Task: estimate the LDA result for AlAsO4 (space group P2/c) (remark: doubtful).
Answer: hole mass (harmonic mean over directions) 1.079 m_e

Q: What does HSE06 give for Heusler Co2MnGa (biaxially strained by +2% in the (111) plane, cell otherwise fixed) (remark: doubtful; without LO-TO splitting)?
A: The top optical phonon is 248 cm⁻¹.
Experiment gives Co2MnGa (Fm-3m) a highest zone-centre phonon of 260 cm⁻¹ (film, room-temperature infrared reflectance and transmittance).

Task: estimate the rVV10 result for CdO (space group Pnma) (with the lattice vectors of HgO).
Answer: highest zone-centre vibration of the computed cell 512.8 cm⁻¹

Q: What does PBEsol give for BaSc3Al8 (space group P3m1)?
A: The energy of formation is -0.3 eV per atom.

Q: What does r2SCAN+D3(BJ) give for AgC2Se2O6F6 (space group P-1)?
A: The density of states within about 0.4 eV of the Fermi level is 0.155 states/eV per atom and the highest zone-centre vibration of the computed cell is 1191 cm⁻¹.

Task: estimate the PBEsol result for TiNbAl6 (space group P4/mmm).
Answer: resistivity at 300 K 18 μΩ cm

Task: estimate the HSE06 result for YScC (space group P2/m) (ε_[010] = +1.6%, uniaxial).
Answer: volume 21 Å³ per atom

Task: estimate the r2SCAN result for TiTaMnNi (space group F-43m).
Answer: energy of formation -0.2 eV per atom

Q: What does PET-OMat-S (machine-learned potential) give for NaPSe2 (space group R-3m)?
A: The energy of formation is -0.4 eV per atom.

Task: estimate the OFR2 result for Sr2CaO3 (space group P-3m1).
Answer: mean electron mass 0.52 electron masses

Task: estimate the PET-OMat-S (machine-learned potential) result for Nb2IrCo3 (space group R-3m).
Answer: bulk modulus 230 GPa

Task: estimate the MACE-MPA-0 (machine-learned potential) result for Ba2CaS3 (space group Immm).
Answer: bulk modulus 44 GPa